Compound	Space group	System	Method	Theoretical band gap [eV]	experiment
TeSe2	C2	-	DD-r2SCANH	1.1	-
BIn₃N₃P	P3m1	-	B3PW91	0.4	-
stishovite (O₂Si)	P4₂/mnm	-	PBE0@PBE	8.3	optical gap 8.75 eV (single crystal, 290 K, optical absorption threshold)
LiSc2TaO6	R3	+0.75% biaxial strain in the (0001) plane	DD-RSH-CAM+SOC	7.5	-
AlIr₂YZr	I-4m2	ε_[001] = -2.4%, uniaxial	r2SCAN+SOC	0.0	-
CsGaF4	P4/mmm	-	DD-RSH-CAM	11.8	-
LuNbO₄	C2/m	-	DFT-PBEsol	3.3	-
Ge₇Pb	I-42m	-	GFN1-xTB (tight binding)	0.0	-